{"compound": "YFe2P2", "space_group": "I4/mmm", "method": "PET-OMat-S (machine-learned potential)", "volume per atom [Å^3/atom]": 14}
{"compound": "Zr4PdAg", "space_group": "Cmmm", "method": "DFT (r2SCAN)", "ΔH_f [eV atom⁻¹]": -0.3}
{"compound": "Ga3BP3As", "space_group": "Amm2", "method": "rev-vdW-DF2", "m_h* (harmonic average over directions) [m_0]": 0.194}
{"compound": "FrScO2", "space_group": "P63/mmc", "method": "DFT-PBEsol", "electron effective mass [m_0]": 0.39}
{"compound": "MgBeSi2As4", "space_group": "I-4", "method": "HISS", "volume per atom [Å^3/atom]": 21}
{"compound": "Cu5Bi", "space_group": "C2/m", "method": "rev-vdW-DF2", "remark": "doubtful: it includes the strain energy of another functional's geometry", "ΔH_f [eV atom⁻¹]": 0.3}
{"compound": "Zn2GeO4", "space_group": "I-42d", "system": "at 9 GPa", "method": "DFT-PBEsol", "volume per atom [Å^3/atom]": 11, "experiment": "Zn2GeO4 (R-3) at ambient pressure: volume = 13.41 Å³/atom (diffraction)"}
{"compound": "NbPt2", "space_group": "Immm", "method": "DFT (r2SCAN)", "a-axis lattice constant [Å]": 2.808, "b lattice parameter [Å]": 3.970, "unit cell dimension c [Å]": 8.523, "theoretical density [g/cm³]": 16.88, "average nearest-neighbor distance [Å]": 2.803, "experiment": "a = 2.801, b = 3.951, c = 8.459 Å (diffraction, on the paper's own axes)"}
{"compound": "KYF4", "space_group": "P4/mmm", "method": "DFT (LDA)", "ΔH_f [eV atom⁻¹]": -4.0}
{"compound": "Ba2SrCu3O6", "space_group": "C2/m", "method": "TM", "remark": "doubtful: it includes the strain energy of another functional's geometry", "ΔH_f [eV atom⁻¹]": -1.7}
{"compound": "PtNi5", "space_group": "P-6m2", "system": "at the lattice parameters of CoNi5", "method": "revTPSS", "D(E) averaged from about 0.2 eV below to about 0.2 eV above E_F [states/eV per atom]": 1.797, "spin polarization around the Fermi energy [%]": -81.02, "maximum atom-resolved spin moment [Bohr magnetons]": 0.690}
{"compound": "Pb2Si3C4Ge", "space_group": "I-4m2", "method": "DFT-PBEsol", "ΔH_f [eV atom⁻¹]": 0.7}
{"compound": "Mo2Co", "space_group": "I4/mcm", "method": "hybrid DFT (HSE06)", "calculated band gap [eV]": 0.0}
{"compound": "Ni2AgAl3", "space_group": "P4/mmm", "method": "DFT (r2SCAN)", "volume per atom [Å^3/atom]": 13}
{"compound": "Fr2MnI6", "space_group": "Fm-3m", "method": "DFT-PBEsol", "incompressibility [GPa]": 10}
{"compound": "InAl4P4As", "space_group": "R3m", "system": "-2% uniaxial strain along [1-100]", "method": "DFT-PBEsol", "static dielectric constant κ": 11}
{"compound": "ReB2-type ruthenium diboride", "method": "r²SCAN+SOC", "volume per atom [Å^3/atom]": 9, "experiment": "RuB2 (Pmmn): volume = 8.97 Å³/atom (diffraction)"}
{"compound": "La2Ni2Zn", "space_group": "Immm", "method": "DFT (r2SCAN)", "intrinsic resistivity at 300 K [μΩ·cm]": 80}
{"compound": "Ca2PdCuN2", "space_group": "Pmmm", "method": "WC", "D(E) averaged from about 0.2 eV below to about 0.2 eV above E_F [states/eV per atom]": 0.338}
{"compound": "TaNb3BC3", "space_group": "Cm", "method": "DFT-PBEsol", "transverse elastic wave velocity in the polycrystal [km/s]": 3.916, "θ_D from elastic constants [K]": 588.0}
{"compound": "Li4TiSnN4", "space_group": "C2/m", "method": "DFT-PBEsol", "volume per atom [Å^3/atom]": 9}
{"compound": "HgSiSbH", "space_group": "P3m1", "method": "DFT (LDA)", "remark": "doubtful: it relaxed to a cell whose proportions differ from the given one's by over 8%", "volume per atom [Å^3/atom]": 24}
{"compound": "NaLiSe", "space_group": "P4/nmm", "method": "DFT-PBEsol", "static dielectric constant κ": 10}
{"compound": "Ca2Rh3In", "space_group": "R-3m", "method": "hybrid DFT (HSE06)", "elastic stiffness coefficient c33 [GPa]": 200.1, "elastic stiffness coefficient c44 [GPa]": 38.50, "ν_H": 0.320, "isotropic aggregate V_P [km/s]": 4.773, "transverse elastic wave velocity in the polycrystal [km/s]": 2.458, "θ_D from elastic constants [K]": 306.3}